First-principles data

Within DFT (r2SCAN), hexagonal WSi2 (P6222) is found to have an atomic volume of 13.3 Å^3/atom. As measured, WSi2 (I4/mmm) has a volume of 13.48 Å³/atom (diffraction).
monoclinic Ba₄Gd₃Y₅O₁₅ (Pm, no. 6) was studied in DFT (r2SCAN), where its atomic volume equals 16.5 Å^3/atom.
orthorhombic Sn₂O₄Se (Imm2, no. 44) was studied in r2SCAN+rVV10, where its total magnetic moment per atom equals 0.00 Bohr magnetons per atom.
Within DFT (r2SCAN), cubic Cs₂SiF₆ (Fm3̄m, no. 225) is found to have a heat of formation of -3.43 eV atom⁻¹. Measurements on Cs2SiF6 (Fm-3m) find a formation enthalpy of -2801 kJ/mol, or -3.226 eV/atom (298 K).
LiSi2N3 (Imm2) was studied in DFT (r2SCAN), where its crystal density equals 3.03 g/cm3, its energy relative to competing phases equals 61 meV/atom and its atomization energy per atom equals 5.47 eV atom⁻¹.
Within DFT (PBEsol), orthorhombic VCo₂Ni₆Si₂ (Immm, no. 71) (remark: the magnetic order is undecided) is found to have a maximum atomic magnetic moment μ_max of 0.50 μB, a saturation magnetisation μ_0M_s of 0.00 T, a magnitude of the spin polarization at the Fermi level of 0.00 % and an energy by which FM order is favored over the best competing order of -3 meV per magnetic atom.
Within DFT (r2SCAN), tetragonal Mg₁₇Ni₈Ga₉O₁₇ (P4/mmm, no. 123) is found to have a theoretical VBM–CBM gap of 0.00 eV.
Within DFT (r2SCAN), MgFe2Ni3Sb3 (P3m1) is found to have a bulk modulus B of 112 GPa.
ZrCoNi2P (Pmmn) was studied in r2SCAN+rVV10, where its atomic volume equals 13.0 Å^3/atom.
rhombohedral In₂AlO₄ (R3̄m, no. 166) was studied in DFT (r2SCAN), where its heat of formation equals -2.23 eV atom⁻¹.
Re(NH3)2O(OH)2·2H2O (C2/m) was studied in r2SCAN+rVV10, where its bulk modulus B equals 42 GPa.
Within DFT (r2SCAN), Cu2C (P-3m1) is found to have a crystal density of 7.19 g/cm3, an energy relative to competing phases of 21 meV/atom, an atomization energy per atom of 5.11 eV atom⁻¹ and a density of states at the Fermi energy of 0.19 per eV per atom.
Within r2SCAN+rVV10, Zn3SnO5 (Pbcm) is found to have a theoretical direct band gap of 1.04 eV.
Within r2SCAN+rVV10, orthorhombic FeGa₂S₅ (Pnnm, no. 58) is found to have an atomic volume of 18.9 Å^3/atom.
tetragonal Zn₄AsSe₂I (I4̄2m, no. 121) was studied in r2SCANh, where its heat of formation equals -0.66 eV atom⁻¹.
Within r2SCAN+rVV10, orthorhombic Al(NO₃)₂F (Cmcm, no. 63) is found to have a heat of formation of -1.24 eV atom⁻¹.